the Ta-Au compound TaAu (Cmcm) was studied in r2SCAN meta-GGA, where its density of states within about 0.2 eV of the Fermi level equals 0.652 states/eV per atom and its mean Fermi velocity equals 4.816 10⁵ m/s.
the Sr-Pd-Zn compound SrPdZn₂ (R3m) was studied in DFT (PBEsol) (remark: doubtful), where its Drude plasma energy (along c) equals 3.542 eV and its resistivity times mean free path, ρλ (along c) equals 23.21 10⁻¹⁶ Ω m².
cesium rubidium lead iodide (Cs₃RbPb₄I₁₂) (Pm) was studied in DFT (PBEsol), where its mean distance from Cs to its 9 nearest neighbours equals 3.928 Å and its mean distance from Rb to its 9 nearest neighbours equals 3.854 Å.
Within B1WC, scandium indium selenide (ScInSe₂) (P6₃/mmc) (+1% biaxial strain in the (0001) plane) is found to have an energy relative to the unstrained cell of 1.124 meV/atom and a mean in-plane stress, positive in tension of 0.906 GPa.
cadmium zinc selenide (Cd₂ZnSe₃) (Cc) was studied in revPBE0, where its highest zone-centre vibration of the computed cell equals 199.1 cm⁻¹.
calcium platinum phosphide (CaPtP) (P6₃/mmc) was studied in r2SCAN meta-GGA, where its formation energy equals -1.3 eV/atom.
As measured, MgO2 (Pa-3) has an optical gap of 4.41 eV (nanostructure, UV-Vis absorption). cubic MgO₂ (-3% biaxial strain in the (001) plane) was studied in GW (G0W0 from HSE06), where its calculated smallest direct gap equals 8.642 eV.
yttrium copper selenide (YCuSe₂) (P3m1) was studied in HSE06 hybrid DFT, where its volume equals 23 Å³/atom.